Within PBE, Li2ScTaSe4 (P2/m) is found to have an a-axis length of 6.439 Å, a lattice constant b of 3.676 Å, a unit cell dimension c of 6.590 Å, a D_calc of 5.917 g/cm3, an average distance from each atom to its closest neighbor of 2.672 Å and a conventional-cell β of 90.20 degrees.

Within PBE, V3Al (Pm-3n) (spins ferromagnetic) is found to have an a-axis length of 4.815 Å, a D_calc of 5.348 g/cm3 and an average distance from each atom to its closest neighbor of 2.479 Å. Experimentally, V3Al (Pm-3n) has a = 4.83 Å (X-ray powder diffraction).

Within PBE, titanium disilicide (TiSi2) (Immm) is found to have an a-axis length of 2.965 Å, a lattice constant b of 3.413 Å, a unit cell dimension c of 8.415 Å, a D_calc of 4.056 g/cm3 and an average distance from each atom to its closest neighbor of 2.644 Å. In the lab, TiSi2 (Fddd) shows a density of 4.07 g/cm³.

Within PBE+D3(BJ), W2MoReS8 (P3m1) is found to have an a-axis length of 3.148 Å, a unit cell dimension c of 24.05 Å, a D_calc of 7.291 g/cm3, an average distance from each atom to its closest neighbor of 2.402 Å, a shortest W–X distance (X in the first shell) of 2.407 Å and a longest W bond length in the first coordination shell of 2.408 Å.

Within PBEsol, RbAlPBr (Cc) (+1.5% biaxial strain in the (100) plane) is found to have an a-axis length of 7.533 Å, a lattice constant b of 12.21 Å, a unit cell dimension c of 5.991 Å, a D_calc of 2.930 g/cm3, an average distance from each atom to its closest neighbor of 2.661 Å and a shortest Rb–X distance (X in the first shell) of 3.523 Å.

Within PBEsol, TaNbN (Cm) (+4.5% biaxial strain in the (001) plane) is found to have an a-axis length of 5.497 Å, a lattice constant b of 9.522 Å, a unit cell dimension c of 4.756 Å, a D_calc of 11.52 g/cm3, an average distance from each atom to its closest neighbor of 2.177 Å and a shortest Nb–X distance (X in the first shell) of 2.186 Å.

Within PBE+U, K3NiO3 (C2/m) is found to have an a-axis length of 7.205 Å, a lattice constant b of 11.09 Å, a unit cell dimension c of 6.489 Å and a conventional-cell β of 101.6 degrees.

Within rev-vdW-DF2, PdBrCl (Cc) (+2% uniaxial strain along [100]) is found to have an a-axis length of 12.61 Å, a lattice constant b of 3.841 Å, a unit cell dimension c of 6.448 Å, a D_calc of 4.828 g/cm3, an average distance from each atom to its closest neighbor of 2.375 Å and a shortest Pd–X distance (X in the first shell) of 2.341 Å.

MgGeN2 (R3m) (at 5 GPa) was studied in PBEsol, where its a-axis length equals 3.168 Å, its unit cell dimension c equals 16.07 Å, its D_calc equals 4.456 g/cm3, its average distance from each atom to its closest neighbor equals 1.869 Å and its dilatation ΔV/V equals -3.232 %. Experimentally, MgGeN2 (Pna21) at ambient pressure has a density of 4.41 g/cm³ (X-ray density, X-ray powder diffraction).

Al6NP3Sb2 (P3m1) was studied in r2SCAN, where its a-axis length equals 3.912 Å, its unit cell dimension c equals 19.40 Å, its D_calc equals 3.308 g/cm3, its average distance from each atom to its closest neighbor equals 2.320 Å, its shortest Sb–X distance (X in the first shell) equals 2.546 Å and its longest Sb bond length in the first coordination shell equals 2.665 Å.

ordered Ba0.5Sr0.5Hf0.5Ti0.5O3 (Pmmm) (+0.5% biaxial strain in the (001) plane) was studied in PBE, where its a-axis length equals 4.130 Å, its lattice constant b equals 5.793 Å, its unit cell dimension c equals 5.749 Å, its D_calc equals 6.608 g/cm3, its average distance from each atom to its closest neighbor equals 2.186 Å and its shortest Hf–X distance (X in the first shell) equals 2.065 Å.

ordered ZnS0.5Se0.5 (P3m1) (+2% biaxial strain in the (11-20) plane) was studied in r2SCAN, where its a-axis length equals 3.951 Å, its unit cell dimension c equals 19.56 Å, its D_calc equals 4.636 g/cm3, its average distance from each atom to its closest neighbor equals 2.389 Å, its shortest Se–X distance (X in the first shell) equals 2.435 Å and its longest Se bond length in the first coordination shell equals 2.489 Å.

NbSeTe (P3m1) was studied in PBE+D3(BJ), where its a-axis length equals 3.512 Å, its unit cell dimension c equals 25.47 Å, its D_calc equals 7.309 g/cm3, its average distance from each atom to its closest neighbor equals 2.670 Å, its shortest Nb–X distance (X in the first shell) equals 2.587 Å and its longest Nb bond length in the first coordination shell equals 2.791 Å.

ZrNb2MoN4 (Cm) was studied in PBE, where its a-axis length equals 12.73 Å, its lattice constant b equals 2.966 Å, its unit cell dimension c equals 5.109 Å, its D_calc equals 8.054 g/cm3, its average distance from each atom to its closest neighbor equals 2.219 Å and its conventional-cell β equals 113.5 degrees.

Within PBE, Pb4SnSe5 (I4/mmm) (-1% biaxial strain in the (001) plane) is found to have an a-axis length of 4.333 Å, a unit cell dimension c of 31.01 Å, a D_calc of 7.659 g/cm3, an average distance from each atom to its closest neighbor of 3.057 Å, a shortest Pb–X distance (X in the first shell) of 3.064 Å and a longest Pb bond length in the first coordination shell of 3.150 Å.

Within PBEsol, PbZr3O4F6 (Fm-3m) is found to have an a-axis length of 10.90 Å, a D_calc of 6.760 g/cm3, an average distance from each atom to its closest neighbor of 2.179 Å, a shortest O–X distance (X in the first shell) of 2.136 Å and a longest O bond length in the first coordination shell of 2.136 Å.

TaNbN2 (P-6) was studied in r2SCAN, where its a-axis length equals 5.218 Å, its unit cell dimension c equals 5.829 Å, its D_calc equals 10.94 g/cm3 and its average distance from each atom to its closest neighbor equals 2.080 Å.

Within PBE, PbCdS2 (P4/mmm) (at 6 GPa) is found to have an a-axis length of 3.962 Å, a unit cell dimension c of 5.596 Å, a D_calc of 7.253 g/cm3, an average distance from each atom to its closest neighbor of 2.798 Å, a shortest Cd–X distance (X in the first shell) of 2.798 Å and a longest Cd bond length in the first coordination shell of 2.802 Å.

Within PBEsol, YGa3 (Pm-3m) (at 10 GPa) is found to have an a-axis length of 4.066 Å, a D_calc of 7.364 g/cm3 and an average distance from each atom to its closest neighbor of 2.875 Å.

SnBiSbSe4 (R3m) was studied in rev-vdW-DF2, where its a-axis length equals 4.139 Å, its unit cell dimension c equals 39.65 Å, its D_calc equals 6.481 g/cm3 and its average distance from each atom to its closest neighbor equals 2.871 Å.

PbSn2Se3 (P-3m1) was studied in PBEsol, where its a-axis length equals 4.237 Å, its unit cell dimension c equals 10.41 Å, its D_calc equals 6.994 g/cm3, its average distance from each atom to its closest neighbor equals 2.987 Å, its shortest Se–X distance (X in the first shell) equals 2.975 Å and its longest Se bond length in the first coordination shell equals 3.043 Å.

Within PBE, gadolinium oxyselenide (Gd2O2Se) (P-3m1) (-2.4% uniaxial strain along [0001]) is found to have an a-axis length of 3.933 Å, a unit cell dimension c of 6.748 Å, a D_calc of 7.814 g/cm3, an average distance from each atom to its closest neighbor of 2.425 Å, a shortest O–X distance (X in the first shell) of 2.283 Å and a longest O bond length in the first coordination shell of 2.341 Å. In experiments on unstrained Gd2O2Se (hexagonal La2O3 type, P-3m1), a = 3.873, c = 6.854 Å.

ordered Ta0.25Nb0.75N (Pm) (-1% uniaxial strain along [010]) was studied in PBE, where its a-axis length equals 5.676 Å, its lattice constant b equals 3.192 Å, its unit cell dimension c equals 5.752 Å, its D_calc equals 8.218 g/cm3 and its average distance from each atom to its closest neighbor equals 2.052 Å.

ordered GeS0.5Se1.5 (C2) (-0.8% uniaxial strain along [001]) was studied in PBE, where its a-axis length equals 11.12 Å, its lattice constant b equals 6.056 Å, its unit cell dimension c equals 5.905 Å, its D_calc equals 4.024 g/cm3, its average distance from each atom to its closest neighbor equals 2.331 Å and its shortest Ge–X distance (X in the first shell) equals 2.264 Å.